{"formula": "RbLi₂Ga₂(BO₃)₃", "sg": "P2/c", "xc": "r2SCAN meta-GGA", "clamped-ion dielectric permittivity ε(∞)": 2.64, "ionic permittivity": 3.99, "n": 1.62, "double refraction": 0.101, "sub-gap reflectivity R": 0.057, "electronic polarizability [Å³ per formula unit]": 16.7}
{"formula": "V₆O₅F₁₉", "sg": "Cm", "xc": "r2SCAN+U+rVV10 and HSE06", "clamped-ion dielectric permittivity ε(∞)": 2.96, "ionic permittivity": 12.3, "n": 1.72, "double refraction": 0.075, "sub-gap reflectivity R": 0.070, "electronic polarizability [Å³ per formula unit]": 33.6}
{"formula": "SrPdIrO₆", "sg": "P3̄1c", "xc": "HSE06 hybrid DFT", "clamped-ion dielectric permittivity ε(∞)": 6.76, "n": 2.60, "double refraction": 0.952, "sub-gap reflectivity R": 0.198, "electronic polarizability [Å³ per formula unit]": 19.7}
{"formula": "Ag₃TiF₇", "sg": "R3m", "xc": "r2SCAN meta-GGA", "clamped-ion dielectric permittivity ε(∞)": 3.45, "ionic permittivity": 5.74, "n": 1.86, "double refraction": 0.043, "sub-gap reflectivity R": 0.090, "electronic polarizability [Å³ per formula unit]": 15.6}
{"formula": "WMo2Se2S4", "sg": "P3m1", "xc": "r2SCAN and r2SCAN+rVV10", "clamped-ion dielectric permittivity ε(∞)": 11.3, "ionic permittivity": 0.14, "n": 3.36, "double refraction": 1.498, "sub-gap reflectivity R": 0.293, "electronic polarizability [Å³ per formula unit]": 32.4}
{"formula": "β-MnO2", "sg": "P42/mnm", "xc": "r2SCAN+U and HSE06", "clamped-ion dielectric permittivity ε(∞)": 8.50, "ionic permittivity": 13.4, "n": 2.92, "double refraction": 0.203, "sub-gap reflectivity R": 0.239, "electronic polarizability [Å³ per formula unit]": 4.73, "measured": "refractive index = 2.4 (pyrolusite, at 589 nm)"}
{"formula": "Pr2CuO4", "sg": "Cmce", "xc": "HSE06 hybrid DFT", "clamped-ion dielectric permittivity ε(∞)": 4.75, "n": 2.18, "double refraction": 0.046, "sub-gap reflectivity R": 0.137, "electronic polarizability [Å³ per formula unit]": 12.4}
{"formula": "BiCrTeO₆", "sg": "P3̄1c", "xc": "HSE06 hybrid DFT", "clamped-ion dielectric permittivity ε(∞)": 4.73, "n": 2.18, "double refraction": 0.051, "sub-gap reflectivity R": 0.137, "electronic polarizability [Å³ per formula unit]": 15.3}
{"formula": "Ba₂SrAs₂", "sg": "P2₁/c", "xc": "HSE06 hybrid DFT", "clamped-ion dielectric permittivity ε(∞)": 7.09, "n": 2.66, "double refraction": 0.071, "sub-gap reflectivity R": 0.206, "electronic polarizability [Å³ per formula unit]": 29.8}
{"formula": "SrSnO₃", "sg": "R3̄", "xc": "r2SCAN meta-GGA", "clamped-ion dielectric permittivity ε(∞)": 3.55, "ionic permittivity": 6.78, "n": 1.88, "double refraction": 0.082, "sub-gap reflectivity R": 0.094, "electronic polarizability [Å³ per formula unit]": 8.06}
{"formula": "BiFeO₃", "sg": "R3m", "xc": "PBEsol+U", "clamped-ion dielectric permittivity ε(∞)": 7.54, "ionic permittivity": 25.2, "n": 2.75, "double refraction": 0.159, "sub-gap reflectivity R": 0.217, "electronic polarizability [Å³ per formula unit]": 10.5, "measured": "BiFeO3 (perovskite, R3c): refractive index = 3.22 (at 600 nm, polycrystalline film with some voids, graded-index fit, spectroscopic ellipsometry); BiFeO3 (R3c): size of the birefringence = 0.34 (at 550 nm, optically negative, 297 K, retardation measured on an oblique cut)"}
{"formula": "TiRhAs", "sg": "F4̄3m", "xc": "HSE06 hybrid DFT", "clamped-ion dielectric permittivity ε(∞)": 15.6, "n": 3.95, "double refraction": 0.000, "sub-gap reflectivity R": 0.355, "electronic polarizability [Å³ per formula unit]": 9.94}
{"formula": "CaCu₂F₆", "sg": "C2/m", "xc": "r2SCAN and HSE06", "clamped-ion dielectric permittivity ε(∞)": 2.21, "ionic permittivity": 5.30, "n": 1.49, "double refraction": 0.097, "sub-gap reflectivity R": 0.038, "electronic polarizability [Å³ per formula unit]": 8.31}
{"formula": "Na₂Zn(SeO₄)₂·2H₂O", "sg": "P1̄", "xc": "r2SCAN meta-GGA", "clamped-ion dielectric permittivity ε(∞)": 2.71, "ionic permittivity": 5.12, "n": 1.64, "double refraction": 0.056, "sub-gap reflectivity R": 0.059, "electronic polarizability [Å³ per formula unit]": 17.7}
{"formula": "KCoO₂", "sg": "I4̄2d", "xc": "HSE06 hybrid DFT", "clamped-ion dielectric permittivity ε(∞)": 4.41, "n": 2.10, "double refraction": 0.070, "sub-gap reflectivity R": 0.126, "electronic polarizability [Å³ per formula unit]": 7.51}
{"formula": "CaGa₄O₇", "sg": "Pmn2₁", "xc": "HSE06 hybrid DFT", "clamped-ion dielectric permittivity ε(∞)": 2.94, "n": 1.71, "double refraction": 0.013, "sub-gap reflectivity R": 0.069, "electronic polarizability [Å³ per formula unit]": 15.9}